| formula | theory | result | measured |
|---|---|---|---|
| chalcopyrite GaAgSe2 | HSEsol | V/N 24.1 Å^3/atom | volume = 24.26 Å³/atom (diffraction) |
| zinc-blende BeS | at 0 K, r2SCAN | largest linear electro-optic coefficient at constant strain 0.31 pm/V; maximum clamped EO figure of merit n³r/ε_r (ε_r in the field direction) 0.48 pm/V; constant-strain EO figure of merit n³r in the most favorable direction 3.41 pm/V | - |